DFT results

Compound	Space group	System	Functional	Remark	Computed bandgap [eV]	observed
Hg2SeTe	P3m1	-	PBE0	-	0.00	-
WMoO6 (tungsten molybdenum oxide)	P4/nmm	-3% biaxial strain in the (001) plane	PBEsol	doubtful: the gap is so narrow that the bands may be crossed or inverted	0.08	-
InTe (indium telluride)	C2/m	-	PBE+D3	doubtful: the gap is so narrow that the bands may be crossed or inverted	0.10	InTe (tetragonal TlSe-type, I4/mcm): band gap 0.4 eV (77 K, scanning tunnelling spectroscopy)
NaBiS2	R-3m	-	PBEsol	-	1.36	NaBiS2 (alloy, Fm-3m): band gap 1.4 eV (nanostructure, optical absorption)
CuPt-type InGaAs2	-	+4.5% biaxial strain in the (0001) plane	HSEsol	doubtful: the step to a band edge, which was taken from another method's bands, may not hold here	0.31	Ga0.5In0.5As (alloy): band gap 0.8 eV (polycrystal, 100 K, direct, n = 5e16 to 2.5e18 cm-3, photoconductivity)
cuprite Cu2O	-	+1.2% biaxial strain in the (110) plane	PBE0	-	2.81	unstrained Cu2O (Pn-3m): band gap 2.17 eV (0 K, direct)
L12 NbRh3	-	at 7.5 GPa	r2SCAN	-	0.00	-
Pt2GeSi	Pmm2	on the lattice of Ni2GeSi	PBE	-	0.00	-
zinc-blende GaN	F-43m	-	LDA	-	1.72	band gap 3.23 eV (cubic, 300 K)
AlH3	R-3c	-2.25% biaxial strain in the (10-10) plane, other dimensions held	revPBE	-	2.42	unstrained AlH3 (R-3c): optical gap 3.72 eV (powder, UV-vis diffuse reflectance absorption edge)
Sb2PCl	P3m1	-	rev-vdW-DF2	-	0.00	-
NbTaSi2	Immm	-	PBEsol	-	0.00	-
SrCaC2O6	Pmc21	+2.25% biaxial strain in the (001) plane	HSE06@PBE	-	6.87	-
W3MoSe8	Pm	-	PBE+D3(BJ)	-	0.00	-
WMoTe4 (tungsten molybdenum telluride)	P-6m2	-0.75% biaxial strain in the (0001) plane	GLLB-SC	-	1.05	-
Na4TeO5	P-1	-3.6% biaxial strain in the (100) plane, other dimensions held	PBE0@PBE	-	4.65	-